Computed values

Formula, Symmetry, Case, expt., Method, Remark, Result
AgCu3Co2Bi2, R3m, -, -, PBEsol, -, magnetic moment per atom 0.17 μB/atom
RbRu2O6, Fd-3m, -, -, RPBE, doubtful: it includes the strain energy of another functional's geometry, formation energy -1.08 eV/atom
ScSn3As4, Pm-3m, -, -, r2SCAN, -, volume per atom 23.1 Å3/atom
GaBNP, P-6m2, under biaxial strain of -1% in the (0001) plane, -, PBE+D3(BJ), -, volume per atom 15.2 Å3/atom
TiSiC2, P3m1, +2% biaxial strain in the (0001) plane, -, LDA, -, softest optical mode frequency at q = 0 (negative if unstable) 218.9 cm^-1
CuAl, P-6m2, -, -, r2SCAN, -, DOS within ~0.2 eV of EF 0.212 states/eV per atom; mean Fermi speed 8.670 10⁵ m/s
La2TiGaO6, P4/mmm, pressure: 5 GPa, -, PBEsol, -, magnetic moment per atom 0.07 μB/atom
CuSnO2, P4mm, -, -, PBE+D3(BJ), -, bulk modulus 39 GPa
cubic HfO2, Fm-3m, at 4 GPa, HfO2 (phase not stated) at ambient pressure: band gap = 5.8 eV (approximate value), MS2, -, calculated band-gap energy 4.04 eV
ordered Mg0.5Cd0.5S0.5Se0.5, Pmm2, under biaxial strain of -2% in the (001) plane, -, PBEsol, -, calculated band-gap energy 1.55 eV
YGa2AlN4, P-42m, -, -, PET-MAD-S 1.6 (machine-learned potential), without LO-TO splitting, highest phonon wavenumber at q = 0 (without LO–TO splitting) 724 cm^-1
Ge2HfSiN4O2, P1, -1% strain applied along the [010] axis, -, HSE06@PBE, -, calculated lowest direct bandgap 4.328 eV
MoVSe4, Pc, -, -, SCAN, -, DOS within ~0.4 eV of EF 0.594 states/eV per atom; DOS spin polarization near EF 24.90 %; largest atomic spin magnetic moment 1.723 μ_B
VMoNiGa2, Cmce, -, -, PBE, -, formation energy -0.02 eV/atom
beta-H2NiO2, -, under biaxial strain of +0.75% in the (0001) plane, "unstrained H2NiO2 (P-3m1): volume = 7.80 Å³/atom (293 K, diffraction)", vdW-DF-C09, -, volume per atom 7.3 Å3/atom
Cs2AgAuI3Cl3, Fmm2, -, -, PET-OMat-S+D3(BJ) (machine-learned potential), -, volume per atom 35.7 Å3/atom
MgGeN2, R3m, -, "MgGeN2 (Pna21): band gap = 4.28 eV (film, optical transmittance)", PBE0@PBE, -, calculated lowest direct bandgap 2.143 eV
InAl2As3, P3m1, -, -, PET-MAD-S 1.6 (machine-learned potential), -, GH 33.77 GPa; Young's modulus (Voigt–Reuss–Hill average) 86.12 GPa; elastic stiffness constant C11 115.0 GPa; elastic stiffness constant C12 41.44 GPa; elastic stiffness constant C13 33.82 GPa; elastic stiffness constant C33 126.2 GPa
NdSn2Pb, P4/mmm, -, -, PET-OMat-S (machine-learned potential), without LO-TO splitting, highest phonon wavenumber at q = 0 (without LO–TO splitting) 119 cm^-1
ordered Ga3.5Al0.5NAs3, R3, -, -, GFN1-xTB (tight binding), -, bulk modulus 63 GPa
LaScAl2O6, R32, -, -, PBE, -, softest optical mode frequency at q = 0 (negative if unstable) -200.9 cm^-1; average high-frequency dielectric constant 4.689; orientationally averaged refractive index in the long-wavelength limit 2.165; ne − no -0.046
MgV2O6, C2/m, -1.6% strain applied along the [100] axis, -, PBEsol, -, harmonic average of the effective mass of holes over crystal directions 4.031 mₑ; E_strained − E_unstrained 0.385 meV per atom; uniaxial stress (tension positive) -0.373 GPa
GaAlO3, R-3c, -, "GaAlO3 (alloy, R-3c): band gap = 6.45 eV (film, XPS energy-loss onset)", HSE06, -, calculated band-gap energy 4.83 eV
Ge3Si3N8, P-6, at 5 GPa, -, HSE06@PBE, -, calculated band-gap energy 4.77 eV